Calculated properties

When unstrained Y6WO12 (R-3) is measured, the volume is 13.45 Å³/atom (diffraction). PET-MAD-S 1.6 (machine-learned potential) gives Y6WO12 (R-3) (+2.4% uniaxial strain along [0001]) a mean atomic volume of 14 A^3/atom.